| Compound | System | Theory | Volume per atom [Å³ per atom] | experiment |
|---|---|---|---|---|
| CrB-type NdGa | -1% biaxial strain parallel to (010) | PET-OMat-S (machine-learned potential) | 26 | unstrained NdGa (Cmcm): volume 26.04 Å³/atom (diffraction) |